ScAu5 [P4/mmm], on the lattice of YAu5 / r2SCAN / calculated band-gap energy 0.00 eV
MnCdCl2 [C2/m] / r2SCAN / calculated band-gap energy 0.00 eV
ordered GaTe0.75Se0.25 [P3m1], at 3 GPa / rVV10 / calculated band-gap energy 0.00 eV
ordered Ga0.75Al0.25P0.25As0.75 [Pmm2], +3% biaxial strain in the (001) plane / DD-r2SCANH / calculated band-gap energy 1.52 eV
kesterite Cu2ZnSnSe4 [I-4], -1% biaxial strain in the (001) plane / r2SCAN (remark: doubtful: the gap is so narrow that the bands may be crossed or inverted) / calculated band-gap energy 0.10 eV; vs measured: unstrained Cu2ZnSnSe4 (I-4): band gap 1.0 eV (direct)
SrAl2O4 [Pnma], on the lattice of CaAl2O4 / DD-r2SCANH / calculated band-gap energy 7.96 eV; vs measured: unstrained SrAl2O4 (P21): band gap 6.5 eV
AgTlSnF6 [P312] / HSE06 / calculated band-gap energy 4.64 eV
Ag2CuSiS4 [I-4] / HSE12s / calculated band-gap energy 0.00 eV
Y4SeS5 [Cm] / r2SCAN / calculated band-gap energy 1.88 eV
In2GaP3 [I-4m2], -1.5% biaxial strain in the (001) plane / DD-r2SCANH / calculated band-gap energy 1.70 eV
Cu3BiTe4 [C2/m] / TM / calculated band-gap energy 0.00 eV
Mg2Cu6C [Fm-3m] / HSE12 / calculated band-gap energy 0.00 eV
antiperovskite Sc3InN, -3% uniaxial strain along [111], other dimensions held / r2SCAN / calculated band-gap energy 0.00 eV
Y8Si5C [I-4], +2.4% biaxial strain in the (001) plane, other dimensions held / HSEsol / calculated band-gap energy 0.00 eV
AgCuSc2Se4 [I-42m], +0.75% uniaxial strain along [001] / HISS+SOC / calculated band-gap energy 2.65 eV
IrPd5As [P4/mmm] / r2SCAN / calculated band-gap energy 0.00 eV
Hf2O [P-3m1], on the lattice of Ti2O / HSE06 / calculated band-gap energy 0.00 eV
KNa2H3 [Immm] / HSE06 / calculated band-gap energy 4.07 eV
Zr2O [P-3m1] / HISS / calculated band-gap energy 0.00 eV
ordered TiSnTe0.5S1.5Se2 [P1] / HSE06 / calculated band-gap energy 1.23 eV
BaB2ZrS3O3 [P1] / HSE06 / calculated band-gap energy 3.37 eV
YScAl2O6 [R-3] / PBEsol / calculated band-gap energy 4.82 eV
RbBiO2 [C2/c] / BLYP / calculated band-gap energy 2.16 eV
HfRh [Cmcm] / HSE06 / calculated band-gap energy 0.00 eV; vs measured: HfRh (phase not stated): band gap 0 eV (a metal, no gap)
YbPt2Si2 [I4/mmm] / N12 (remark: 4f levels left out) / calculated band-gap energy 0.00 eV
SrAg2Zn [R3m] / LDA / calculated band-gap energy 0.00 eV
NbMoN [P4/nmm], +2% biaxial strain in the (001) plane, other dimensions held / PBEsol / calculated band-gap energy 0.00 eV
NbTiSi [P-62m] / mBEEF / calculated band-gap energy 0.00 eV
Ba3SiSe4O [R3m] / LDA / calculated band-gap energy 2.59 eV
Cu2CrS4 [I-42m], at 4 GPa / r2SCAN+rVV10 / calculated band-gap energy 0.42 eV
NiGaP [F-43m] / MS2 / calculated band-gap energy 0.00 eV
ordered Ca2Al0.5Ga1.5O5 [Fmm2] / PBEsol / calculated band-gap energy 2.71 eV